Pd2B [C2/m] was studied in PET-OMat-S (machine-learned potential), where its average volume per atom equals 12.2 Å3/atom. Experiment gives Pd2B (Pnnm) a volume of 12.47 Å³/atom (diffraction).

Within HSE06, Pt4SiP [R-3m] is found to have a lowest optical phonon frequency at Γ (imaginary shown as negative) of 92.73 cm^-1.

Within HSE06, ordered Hf0.5Ti0.5Au [P4mm] is found to have a computed energy band gap of 0.00 eV.

Sc2ZnAl3 [P63/mmc] was studied in WC, where its electronic DOS in a window of about ±0.4 eV centered on the Fermi energy equals 0.705 states/eV per atom.